DFT results

Compound, Symmetry, System, lab value, Method, Remark, Result
Co, "Fm3̄m, #225", -, "C12 = 160 GPa (298 K), C44 = 92 GPa (298 K), Poisson's ratio = 0.337 (β (fcc), 298 K); Co (P63/mmc): longitudinal speed of sound = 5.73 km/s (298 K), transverse speed of sound = 3000 m/s; Co (cubic close-packed (fcc), nanocrystalline, Fm-3m): ordered moment = 1.8 μB (film, 21.6 nm, for Co, 300 K, SQUID magnetometry)", PBE, -, elastic tensor component C12 165.3 GPa; elastic tensor component C44 142.6 GPa; highest spin magnetic moment among all atomic sites 1.757 μ_B; Poisson's ratio (Hill) 0.287; aggregate compressional wave velocity VP 6.195 km/s; transverse wave speed cT in a polycrystalline solid 3.385 km/s
NdGa₃, "Pm3̄m, #221", -, -, PBEsol, -, unit-cell parameter a 4.257 Å; D_calc 7.608 g/cc; mean NN distance 3.010 Å; shortest Ga nearest-neighbour distance 3.010 Å; maximum first-shell bond length around gallium 3.010 Å
GeTiO4, Cmmm, -, -, PBEsol, -, atomic volume 10.0 A^3/atom
trigonal LiNbO₃, -, "-3% uniaxial strain along [1-100], other dimensions held", "unstrained LiNbO3 (R3c): static permittivity = 28 (single crystal, along polar axis)", PBEsol, -, static εr 36.2
HfTiO4, P4/mmm, -, "HfTiO4 (orthorhombic alpha-PbO2 type, disordered, Pbcn): formation enthalpy = -2034 kJ/mol (powder, 298 K, oxide-melt solution calorimetry with tabulated oxide enthalpies)", PBEsol, -, enthalpy of formation -3.23 eV per atom
PtTe, "P6₃/mmc, #194", -, "a = 4.111, c = 5.446 Å (diffraction)", PBEsol, -, D_calc 12.53 g/cc; mean NN distance 2.788 Å; unit-cell parameter a 4.221 Å; unit-cell edge length c 5.545 Å; minimum nearest-neighbour distance for Pt 2.773 Å
Fe₂CoNi, "Pmmm, #47", +3% biaxial strain in the (100) plane, -, PBEsol, -, unit-cell parameter a 2.429 Å; lattice constant b 3.582 Å; unit-cell edge length c 5.145 Å; D_calc 8.506 g/cc; mean NN distance 2.429 Å; shortest Ni nearest-neighbour distance 2.429 Å
YSc₂In₂N₅, "Imm2, #44", -, -, r2SCAN, -, maximum first-shell bond length around scandium 2.341 Å
Cu₂NF, "P4̄m2, #115", "-2.4% biaxial strain in the (001) plane, other dimensions held", -, PET-MAD-S 1.6 (machine-learned potential), -, strain energy per atom 9.296 meV/atom; average in-plane stress (tensile positive) -5.704 GPa
TaWS₄, "Cm, #8", +3.6% uniaxial strain along [100], -, PBE, -, calculated band-gap energy 0.00 eV
InFeF4, C2/c, -, -, r2SCAN, -, net magnetic moment μ 0.00 Bohr magnetons per atom
NiAl₄, "R3̄m, #166", -, -, LAK, -, electronic DOS in a window of about ±0.2 eV centered on the Fermi energy 0.363 states/eV per atom
ordered Ta₀.₅Nb₀.₅P, "P3̄m1, #164", -, -, PW91, -, electronic DOS in a window of about ±0.2 eV centered on the Fermi energy 0.509 states/eV per atom
Ag₂PbGeTe₄, "Ama2, #40", "-2.4% biaxial strain in the (001) plane, other dimensions held", -, AM05, doubtful: the gap is so narrow that the bands may be inverted, electron effective mass m* 0.31 m0
BiPb₂NbO₆, "Amm2, #38", -, -, LDA, doubtful: it includes the strain energy of another functional's geometry, enthalpy of formation -1.90 eV per atom
Ti₂PtAu, "P4/mmm, #123", -, -, PBE, -, electronic DOS in a window of about ±0.2 eV centered on the Fermi energy 1.236 states/eV per atom
ordered GaTe₀.₅Se₀.₅, "R3m, #160", -3.6% biaxial strain in the (0001) plane, -, r²SCAN+D3(BJ), -, strain energy per atom 26.04 meV/atom; average in-plane stress (tensile positive) -4.443 GPa
SbGa₂AlN₄, "P3m1, #156", -, -, PBE, -, calculated band-gap energy 0.00 eV
Cd₃Zn₃C₂S₂, "Cmm2, #35", -, -, PET-MAD-S 1.6 (machine-learned potential), -, polycrystalline shear modulus in the Voigt-Reuss-Hill approximation 22.39 GPa; VRH Young's modulus 61.02 GPa
Li₂VSbO₆, "P4/m, #83", -, -, PBE, -, atomic volume 10.6 A^3/atom
HfTi₂MoSi₄, "Pmm2, #25", -, -, PBEsol, -, electronic DOS in a window of about ±0.2 eV centered on the Fermi energy 0.582 states/eV per atom
FeMn2Pb2O8, P21/m, -, -, r2SCAN, -, highest spin magnetic moment among all atomic sites 3.560 μ_B
La₆AlSn, "P4/mmm, #123", -, -, r2SCAN, -, enthalpy of formation -0.39 eV per atom
ordered Ge₀.₂Si₀.₈, "R3m, #160", -1% uniaxial strain along [0001], "Ge0.2Si0.8 (alloy, amorphous): optical gap = 1.62 eV (film, hydrogenated (a-Si1-xGex:H), glow discharge)", PBE, -, calculated band-gap energy 0.51 eV
In3Al2As5, R3m, "+2% biaxial strain in the (0001) plane, other dimensions held", -, PET-OMAD-S+D3(BJ) (machine-learned potential), -, strain energy per atom 9.305 meV/atom; average in-plane stress (tensile positive) 2.770 GPa
HgTe₅, "Pmna, #53", -, -, PBEsol, -, enthalpy of formation 0.10 eV per atom
ordered Ge₀.₈₇₅Sn₀.₁₂₅, "P3m1, #156", +3% biaxial strain in the (0001) plane, "Ge0.875Sn0.125 (alloy, diamond cubic, biaxially strained, Fd-3m): highest zone-centre phonon = 295 cm⁻¹ (film, 125 K, Raman spectroscopy)", SevenNet-l3i5 (machine-learned potential), without LO-TO splitting, highest phonon wavenumber at q = 0 (without LO–TO splitting) 220 cm⁻¹
Pb₂ZrTiO₆, "R3m, #160", -, -, HSEsol, -, calculated band-gap energy 4.06 eV
Mo₃Fe₃Ga₂C₂, "P4̄m2, #115", -, -, PBE, -, net magnetic moment μ 0.52 Bohr magnetons per atom
PdNi6, Immm, -0.8% biaxial strain in the (010) plane, -, PBEsol, -, electronic DOS in a window of about ±0.2 eV centered on the Fermi energy 1.638 states/eV per atom; DOS spin polarization near EF -79.26 %; highest spin magnetic moment among all atomic sites 0.663 μ_B; strain energy per atom 1.121 meV/atom; average in-plane stress (tensile positive) -1.929 GPa
ordered Ta₀.₅Nb₀.₅N, "P2/m, #10", at 12 GPa, -, LDA, -, electronic DOS in a window of about ±0.4 eV centered on the Fermi energy 0.404 states/eV per atom
FeTeSe, "Pmn2₁, #31", -, -, PBE, -, unit-cell parameter a 3.759 Å; lattice constant b 5.022 Å; unit-cell edge length c 6.028 Å; D_calc 7.659 g/cc; mean NN distance 2.452 Å; shortest Se nearest-neighbour distance 2.424 Å